Calculations on AlCr2TiC2 [P6_3/mmc, hexagonal] (applied [11-20]–[0001] shear of +1.12%) with DFT-r2SCAN yield an average DOS within approximately ±0.4 eV of the Fermi level of 0.509 states/eV per atom, a spin polarisation near the Fermi level of 31.24 % and a maximum local spin moment of 1.570 μB. With DFT-PBEsol, we obtain for CrCuTe2 [R-3m, rhombohedral] (under an applied pressure of 8 GPa) a net spin moment of 0.53 μB per atom. With r²SCAN+D3(BJ), we obtain for C6H2I2N2O [P2_12_12_1, orthorhombic] a theoretical lowest direct bandgap of 1.878 eV. Calculations on V2Cu [Fmmm] (+2.4% biaxial strain in the (001) plane) with DFT-r2SCAN (remark: doubtful: the k-mesh, or the interpolation on it, may be too coarse) yield an average DOS within approximately ±0.2 eV of the Fermi level of 0.845 states/eV per atom. Calculations on RaPb2P2 [P-3m1] with DFT-HSE06 yield a theoretical lowest direct bandgap of 1.001 eV. With DFT-PBEsol, we obtain for Cs3PSeS2 [Cm, monoclinic] (ordered, space group Cm, 67% unlike pairs) a mean atomic volume of 34.1 Å³ per atom. Calculations on HgSrGeSe4 [Ama2, orthorhombic] with HLE17 yield a theoretical energy gap of 1.72 eV. In the lab, it shows an optical gap of 2.42 eV (at an unstated temperature). With r²SCAN+D3(BJ), we obtain for C4H10Se [P21] (at 4 GPa) an electron effective mass m* of 0.92 m0. Calculations on WPd4 [I4/m] with EAM (force field) yield a shear modulus (VRH average) of 35.29 GPa, a Young's modulus E in the Hill approximation of 98.57 GPa, a c11 of 196.8 GPa, a c12 of 135.3 GPa, a c13 of 147.3 GPa and a c33 of 177.4 GPa. Calculations on Ti3Al4O12 [R-3, rhombohedral] with LAK (remark: doubtful) yield an electron effective mass m* of 2.32 m0. With DFT-PBEsol, we obtain for Al5Ga3P4As4 [P1] (-4.5% uniaxial strain along [100]) a length of lattice vector a of 6.652 Å, a length of lattice vector b of 7.441 Å, a c-axis length of 7.343 Å, a crystal density of 4.494 g/cm^3, a ⟨dNN⟩ of 2.462 Å and a minimum distance from As to its nearest neighbors of 2.511 Å. Calculations on Cu3Mn2 [I4/mmm, tetragonal] with DFT-r2SCAN (remark: not the ground state) yield a mean atomic volume of 13.0 Å³ per atom. Calculations on Zn2UGe2 [I4/mmm, tetragonal] with DFT-PBEsol yield a net spin moment of 0.46 μB per atom. With DFT-PBEsol, we obtain for YAgO2 [R-3m] an electron effective mass m* of 0.60 m0. With DFT-r2SCAN, we obtain for HfGeSeTe3 [Cmc2_1, orthorhombic] (under an applied pressure of 6 GPa) a theoretical lowest direct bandgap of 0.269 eV. With DFT-PBEsol, we obtain for BaVNiP2 [I-4m2] (-1% biaxial strain in the (001) plane) an εzz (z normal to the (001) plane) of 1.019 %. With DFT-HSE06, we obtain for ordered Hf0.5Ti0.5GeO4 [I-4, tetragonal] a theoretical energy gap of 4.31 eV. Calculations on Cs3K2AuSb2 [R-3m] with DFT-PBEsol yield a theoretical energy gap of 1.10 eV. With MACE-MPA-0 (machine-learned potential), we obtain for Lu3GeS2 [C2/c, monoclinic] (remark: without LO-TO splitting) a highest optical phonon frequency at Γ of 260 cm-1. With SevenNet-0 (machine-learned potential), we obtain for Al2CoFe [P4/mmm, tetragonal] a mean atomic volume of 11.7 Å³ per atom. With DFT-HSE06, we obtain for fluorite CaF2 ((110) in-plane biaxial strain of +3%) a theoretical lowest direct bandgap of 9.282 eV, a hole effective mass mh* harmonically averaged over directions of 1.965 m0, a ΔE vs. the undeformed cell of 10.31 meV/atom and a direction-averaged in-plane stress σip (positive for tension) of 3.868 GPa. As measured, unstrained CaF2 (Fm-3m) has a smallest direct gap of 12.1 eV (far-UV reflectance). Calculations on MoCr6Nb [P4/mmm, tetragonal] (applied [100]–[001] shear of +3.38%) with DFT-r2SCAN yield a ⟨dNN⟩ of 2.496 Å, a minimum distance from Mo to its nearest neighbors of 2.500 Å and a longest Mo–neighbour distance in the first coordination sphere of 2.559 Å. With DFT-r2SCAN, we obtain for NbTaSr2O7 [Amm2, orthorhombic] an electron effective mass m* of 0.77 m0. With MS-PBEl, we obtain for PdNiMgSrSi2 [Cm, monoclinic] (remark: doubtful: it includes the strain energy of another functional's geometry) a relative energy vs. P2/m ordering of 12.25 meV/atom.